{"compound": "Au1 Fe2 Ni3", "space_group": "P4/mmm", "system": "in the unit cell of Fe2Ni3Cu", "method": "rev-vdW-DF2", "magnetic moment per atom [μB per atom]": 1.09}
{"compound": "Mn2AlIn", "space_group": "P4/mmm", "method": "DFT-LDA", "DOS within ~0.4 eV of E_F [states/eV per atom]": 0.772, "degree of spin polarisation around E_F [%]": -34.63, "largest on-site spin moment [μB]": 3.279}
{"compound": "elpasolite Cs2AgSbCl6", "measured": "a = 10.701 Å (powder X-ray diffraction)", "method": "r2SCAN meta-GGA", "lattice parameter a [Å]": 10.69, "D_calc [g/cm3]": 3.846, "average nearest-neighbour interatomic distance [Å]": 2.881}
{"compound": "Au1 Y3 Zn2", "space_group": "P-3m1", "method": "HSE12s", "DOS within ~0.2 eV of E_F [states/eV per atom]": 0.631}